DFT results

Crystal	Space group	System	Theory	Remark	Result	lab value
tetragonal perovskite PbTiO3	-	(110)-plane biaxial strain: -3.6%	r2SCAN	-	volume 12.5 Å^3/atom	unstrained PbTiO3 (P4mm): volume = 12.62 Å³/atom (298 K, diffraction)
CsBr	Pm-3m	on the lattice of TlBr	PBEsol	-	B_0 51 GPa	unstrained CsBr (cubic, Pm-3m): bulk modulus = 15.6 GPa (single crystal, 298 K, from single-crystal elastic constants)
Y2FeCoO6	P21/c	-	PBE+U	-	unit-cell edge length a 5.256 angstrom; b-axis lattice constant 5.549 angstrom; unit cell dimension c 9.164 angstrom; conventional unit cell angle β 124.6 deg	-
Ni3Ga	Fm-3m	-	PBEsol	-	mass density 9.261 g/cm3; average nearest-neighbor distance ⟨d_NN⟩ 2.428 angstrom; unit-cell edge length a 5.607 angstrom; ⟨d⟩ from the Ni site to its 8 NNs 2.428 angstrom	-
ZrWMo2N4	P2/m	-	PET-MAD-S 1.6 (machine-learned potential)	without LO-TO splitting	highest optical phonon frequency at Γ 570 1/cm	-
Ca6GaN5	P63/mcm	-	PBEsol+D3	doubtful: it includes the strain energy of another functional's geometry	formation energy -1.20 eV per atom	-
CuSn2ZnO4	P4mm	-	LDA	doubtful	DOS within ~0.2 eV of E_F 0.309 states/eV per atom	-
MgZn2O3	I-4m2	+1.2% biaxial strain in the (001) plane	vdW-DF-C09	-	strain energy 0.643 meV per atom; ⟨σ_∥⟩ (tension positive) 0.583 GPa	-
sarcopside-type Ni3P2O8	-	at 9 GPa	LDA+U	-	largest on-site spin moment 1.716 Bohr magnetons	-
NaCl-type HfC	-	-	rSCAN	-	volume 12.4 Å^3/atom	-
TiSiO4	Cmmm	using the SnSiO4 cell parameters	PBEsol	doubtful	average high-frequency dielectric constant 6.013; directionally averaged long-wavelength refractive index 2.452	-
HfWC2	P4/mmm	-	MACE-MPA-0 (machine-learned potential)	-	formation energy -0.42 eV per atom	-
Zn2SeTe	R3m	-2% uniaxial strain along [0001]	CHGNet 0.3.0 (machine-learned potential)	-	volume 26.5 Å^3/atom	-
Ge3Si3N8	C2	-3% uniaxial strain along [001], other dimensions held	LDA	-	calculated E_g 3.18 eV	-
V2Nb3Ta2C7	R3m	-	r2SCAN	-	DOS within ~0.4 eV of E_F 0.408 states/eV per atom	-
PtSe2	-	nanosheet, in-plane strain: -0.75%, biaxial	PBEsol+SOC	-	ionisation energy 5.46 eV	-
Bi2SbGaTe6	Cm	+0.5% biaxial strain in the (100) plane	rev-vdW-DF2	-	volume 32.7 Å^3/atom	-
SnGePb6	P-42m	-	LDA	-	DOS within ~0.2 eV of E_F 0.227 states/eV per atom	-
AsTaF8	Cmmm	-	HSE06@PBE	-	calculated E_g (direct) 4.528 eV	-
InGa3P3Sb	Pmm2	uniaxial strain ε = -2.4% along [100]	r2SCAN	-	DOS within ~0.2 eV of E_F 0.022 states/eV per atom	-
TiWCo4	F-43m	-	PET-OMat-S (machine-learned potential)	-	polycrystalline longitudinal sound velocity 5.902 km/s; polycrystalline transverse sound velocity 3.345 km/s; θ_D from elastic constants 482.9 K	-
Ta2MoSi6	Immm	-	PBE	-	calculated E_g 0.00 eV	-
glaserite-type K3NaSe2O8	P-3m1	-	SevenNet-0+D3(BJ) (machine-learned potential)	-	B_0 34 GPa	-
AlCo	Pm-3m	using the TiCo cell parameters	PET-OMat-S (machine-learned potential)	-	B_0 98 GPa	unstrained AlCo (CsCl type, Pm-3m): bulk modulus = 162 GPa